DFT results

When AlGa2Sb3 (Cmc21, #36) is calculated with r2SCAN (remark: without LO-TO splitting), the highest phonon wavenumber at q = 0 (without LO–TO splitting) is 310 cm^-1.
We ran r2SCAN on Cd4S3Se2Sn (Imm2, #44) (remark: without LO-TO splitting) and found that its highest phonon wavenumber at q = 0 (without LO–TO splitting) is 241 cm^-1.
When PSc2Se (P63/mmc, #194) is calculated with PBEsol (remark: without LO-TO splitting), the highest phonon wavenumber at q = 0 (without LO–TO splitting) is 371 cm^-1.
When Ag2Ba2S5Sc2Se (Cm, #8) is calculated with MACE-MPA-0 (machine-learned potential) (remark: without LO-TO splitting), the highest phonon wavenumber at q = 0 (without LO–TO splitting) is 262 cm^-1.
When Ir2CuAl4 (R-3m) is calculated with PBEsol (remark: without LO-TO splitting), the highest phonon wavenumber at q = 0 (without LO–TO splitting) is 365 cm^-1.
When RbCsCd2As2 (P-3m1) is calculated with SevenNet-l3i5 (machine-learned potential) (remark: without LO-TO splitting), the highest phonon wavenumber at q = 0 (without LO–TO splitting) is 161 cm^-1.
We ran PET-OMAD-S (machine-learned potential) on Ge7Pb (I-42m, #121) (remark: without LO-TO splitting) and found that its highest phonon wavenumber at q = 0 (without LO–TO splitting) is 270 cm^-1.
When AlBa2Ga (R3m, #160) (+4.5% biaxial strain parallel to (0001)) is calculated with PET-OMat-S (machine-learned potential) (remark: without LO-TO splitting), the highest phonon wavenumber at q = 0 (without LO–TO splitting) is 220 cm^-1.
We ran MACE-MPA-0 (machine-learned potential) on AsCu2 (Fm-3m, #225) (keeping the Rh2As lattice) (remark: without LO-TO splitting) and found that its highest phonon wavenumber at q = 0 (without LO–TO splitting) is 178 cm^-1.
When GeSi3 (P-4m2, #115) (+1.5% biaxial strain parallel to (001)) is calculated with PBEsol (remark: without LO-TO splitting), the highest phonon wavenumber at q = 0 (without LO–TO splitting) is 477 cm^-1. Measurements on Si0.75Ge0.25 (diamond-type random alloy, Fd-3m) find a highest zone-centre phonon of 502 cm⁻¹ (film, 300 K, Raman scattering).
When NbRu6Si4W (I4/mmm, #139) (at a pressure of 6 GPa) is calculated with PET-OMat-S (machine-learned potential) (remark: without LO-TO splitting), the highest phonon wavenumber at q = 0 (without LO–TO splitting) is 415 cm^-1.
When Ga2MgSrZn (I-4m2, #119) (at a pressure of 1 GPa) is calculated with PBEsol (remark: without LO-TO splitting), the highest phonon wavenumber at q = 0 (without LO–TO splitting) is 255 cm^-1.
When MgP2 (I4122, #98) is calculated with r2SCAN (remark: without LO-TO splitting), the highest phonon wavenumber at q = 0 (without LO–TO splitting) is 431 cm^-1.
When BeCu2SiS4 (I-42m) (+1% biaxial strain in the (100) plane) is calculated with PBEsol (remark: without LO-TO splitting), the highest phonon wavenumber at q = 0 (without LO–TO splitting) is 567 cm^-1.
We ran PBEsol on AlBiGaP (Pmm2, #25) (remark: without LO-TO splitting) and found that its highest phonon wavenumber at q = 0 (without LO–TO splitting) is 382 cm^-1.
We ran PET-MAD-S 1.6 (machine-learned potential) on Cu4RuTi (F-43m, #216) (remark: without LO-TO splitting) and found that its highest phonon wavenumber at q = 0 (without LO–TO splitting) is 390 cm^-1.
We ran MACE-MPA-0 (machine-learned potential) on Al2AsIn2N3 (Cmm2, #35) (keeping the Ga2Al2N3As lattice) (remark: without LO-TO splitting) and found that its highest phonon wavenumber at q = 0 (without LO–TO splitting) is 709 cm^-1.
We ran PBEsol on Li4AgAu3O4 (C2/m) (remark: without LO-TO splitting) and found that its highest phonon wavenumber at q = 0 (without LO–TO splitting) is 516 cm^-1.
When LiK2BiF6 (R-3) is calculated with HISS (remark: without LO-TO splitting), the highest phonon wavenumber at q = 0 (without LO–TO splitting) is 476 cm^-1.
When InN2Sc (P3m1, #156) is calculated with r2SCAN (remark: without LO-TO splitting), the highest phonon wavenumber at q = 0 (without LO–TO splitting) is 571 cm^-1.
When Cu2RhTi (P4/mmm, #123) is calculated with HSE06 (remark: without LO-TO splitting), the highest phonon wavenumber at q = 0 (without LO–TO splitting) is 246 cm^-1.
We ran PBEsol on CaCo2SiSb (I4mm) (-2.4% biaxial strain in the (001) plane) (remark: without LO-TO splitting) and found that its highest phonon wavenumber at q = 0 (without LO–TO splitting) is 415 cm^-1.
We ran PBEsol on LiInS2 (P3m1) (remark: without LO-TO splitting) and found that its highest phonon wavenumber at q = 0 (without LO–TO splitting) is 394 cm^-1. When LiInS2 (Pna21) is measured, the highest zone-centre phonon is 400 cm⁻¹ (at room temperature, by infrared reflectivity, on a single crystal).
When B19 IrMo (Pmma, #51) (-2% biaxial strain parallel to (001)) is calculated with HSE06 (remark: without LO-TO splitting), the highest phonon wavenumber at q = 0 (without LO–TO splitting) is 229 cm^-1.